Computed values

* Y2Ni3 (Cmce): r2SCAN formation energy from the elements -0.36 eV per atom
* AlCr₂Si₃ (#5), non-spin-polarized: r2SCAN formation energy from the elements -0.17 eV per atom
* BiI₃Se₂Sn₂ (#36): r2SCAN clamped-ion permittivity ε_∞ computed with the r2SCAN functional 9.00
* Cu₂LiSn (#194): r2SCAN atomic volume 15.0 Å³ per atom
* Ge₅Ir₃La₂ (#72): r2SCAN total magnetic moment per atom 0.00 μB per atom
* Br₂Fe (#12): r²SCAN+U total magnetic moment per atom 0.00 μB per atom; vs experiment: Br2Fe (P-3m1): saturation moment per atom = 1.416 μB (in a saturating field, 4.2 K, magnetization above the metamagnetic transition at 3.15 T)
* GeSSeSn (#186): r²SCAN+rVV10 formation energy from the elements -0.28 eV per atom
* NaLi2BeAlS4 (P21), no spin: r²SCANh calculated E_g 5.07 eV
* Ca₂O₄V (#138): HSE06 calculated smallest valence-to-conduction band separation at the same k-point 2.44 eV, density 3.84 g/cm^3
* LiAs5O12 (P-31m): HSE06 density 5.11 g/cm^3
* RbGdTe4 (P4/nbm): PBE total magnetic moment per atom 0.00 μB per atom
* BiCl₅Cs₂ (#12): r²SCAN+rVV10 calculated smallest valence-to-conduction band separation at the same k-point 4.12 eV
* Li2TiN2 (P-3m1): DD-r²SCANH bandgap difference (lowest direct − fundamental, DD-r2SCANH) 0.63 eV
* Cl₂Na (#12): r2SCAN density 2.07 g/cm^3, cohesion energy 2.61 eV per atom
* AgRbSe (#187): r²SCAN+rVV10 total magnetic moment per atom 0.00 μB per atom
* Mn₅O₁₆Sb₃ (#2): r²SCAN+rVV10 formation energy from the elements -1.88 eV per atom
* B₄LiTi (#191): r2SCAN modulus of elasticity in shear 122 GPa, E-modulus 286 GPa
* Rh₄Sn₃Ti₂ (#166): r2SCAN total magnetic moment per atom 0.21 μB per atom
* BP₅RuSi₂ (#1): PBE formation energy from the elements -0.37 eV per atom
* Ni4SnGe3 (Pm): r2SCAN formation energy from the elements -0.21 eV per atom
* In₂MgTe₄ (#121): r2SCAN clamped-ion permittivity ε_∞ computed with the r2SCAN functional 7.73
* SrGeP2 (I-42d): HSE06 calculated E_g 1.27 eV
* half-Heusler AsCdLi, non-spin-polarized: r2SCAN formation energy from the elements -0.59 eV per atom
* BiEuPt (#216): r²SCAN+rVV10 formation energy from the elements -0.86 eV per atom